Computed values

When the (010) face of orthorhombic Be$_{2}$CdSe$_{3}$ (beryllium cadmium selenide) in Fdd2 (17.4 Å slab) is calculated with PBEsol+D3, the electron affinity is 3.40 eV. We ran r²SCAN on the (11$\bar{2}$0) face of trigonal Al2 B1 Ga1 P4 in P3m1 (7.4 Å slab) and found that its electron affinity is 3.84 eV. We ran PBEsol+D3 on an isolated sheet of rhombohedral As$_{2}$Te$_{3}$ (1-layer-thick film) and found that its electron affinity is 4.18 eV. We ran DFT-LDA on the (010) face of monoclinic CsCuAs (cesium copper arsenide) in C2/m (4.1 Å slab) and found that its electron affinity is 2.42 eV. When the (110) face of orthorhombic Sr$_{2}$SnO$_{4}$ (strontium tin oxide) in Cmce (13.0 Å slab) is calculated with r²SCAN+D3(BJ), the electron affinity is 2.53 eV. When an isolated sheet of Ge6 Se8 Sn1 is calculated with HSE, the electron affinity is 4.60 eV. We ran r²SCAN+D4 on the (110) face of tetragonal B4 C1 O4 in I$\bar{4}$ (16.1 Å slab) and found that its electron affinity is 2.43 eV. When the (11$\bar{2}$0) face of rhombohedral KTlI$_{2}$ (potassium thallium iodide) in R$\bar{3}$m (4.9 Å slab) is calculated with HSEsol, the electron affinity is 1.83 eV. We ran SG4 on the (010) face of orthorhombic Mg1 Se4 Te1 Zn4 in Imm2 (6.1 Å slab) and found that its electron affinity is 3.61 eV. We ran DFT-LDA on the (100) face of monoclinic Ga$_{2}$Al$_{5}$N$_{7}$ (gallium aluminum nitride) in C2/m (9.1 Å slab) (remark: doubtful: the cells may differ in a second way, such as a distortion that only some of them made, so their differences needn't come from the stated change) and found that its electron affinity is 3.18 eV. When the (100) face of tetragonal ordered CdS$_{0.8}$Te$_{0.2}$ in I$\bar{4}$m2 (8.5 Å slab) is calculated with TM, the electron affinity is 4.13 eV. We ran GGA-PBEsol on an isolated sheet of monoclinic ordered WS$_{1.5}$Se$_{0.5}$ in Pc (1-layer-thick film) (remark: doubtful) and found that its electron affinity is 3.54 eV. When the (11$\bar{2}$0) face of rhombohedral Al2 As5 B2 In1 in R3m (3.8 Å slab) is calculated with GGA-PBEsol, the electron affinity is 4.11 eV. We ran HSE on the (110) surface of Rb4HfTe4 in I-42m (5.2 Å film) and found that its electron affinity is 1.82 eV. We ran DFT-LDA on a sheet of ScSbSe2Te (remark: doubtful) and found that its electron affinity is 4.20 eV. We ran GGA-PBEsol on the (010) face of monoclinic Bi2 Cl1 S4 Sc1 in C2/m (3.9 Å slab) and found that its electron affinity is 4.46 eV. We ran HSE on the (100) face of monoclinic ordered TlBr$_{0.8}$I$_{0.2}$ in C2/m (20.3 Å slab) and found that its electron affinity is 2.75 eV. When the (001) face of tetragonal CdAs$_{2}$ (cadmium arsenide) in P4$_{1}$2$_{1}$2 (5.1 Å slab) is calculated with DFT-LDA, the electron affinity is 3.78 eV. We ran GGA-PBEsol on the (100) face of orthorhombic AgInSe$_{2}$ (14.6 Å slab) and found that its electron affinity is 4.95 eV. We ran DFT-LDA on the (11$\bar{2}$0) face of rhombohedral Hg2 Se2 Te3 Zn3 in R3m (6.5 Å slab) and found that its electron affinity is 4.31 eV. We ran HSE on the (110) surface of La2Ti2O7 in C2/m (5.8 Å film) and found that its electron affinity is 1.95 eV. When an isolated sheet of orthorhombic Mo1 S1 Se1 in Pmmn (1-layer-thick film) is calculated with rVV10, the electron affinity is 4.26 eV. We ran rVV10 on an isolated sheet of hexagonal MoTe$_{2}$ (molybdenum telluride) in P6$_{3}$mc (2L) and found that its electron affinity is 4.03 eV. In the lab, MoTe2 (P63/mmc) shows an electron affinity of 4.14 eV (film, 5.6 nm, UPS valence edge combined with the Tauc gap). We ran HISS on the (010) face of orthorhombic MgCoAs (magnesium cobalt arsenide) in Pnma (3.9 Å slab) (remark: doubtful) and found that its electron affinity is 3.47 eV.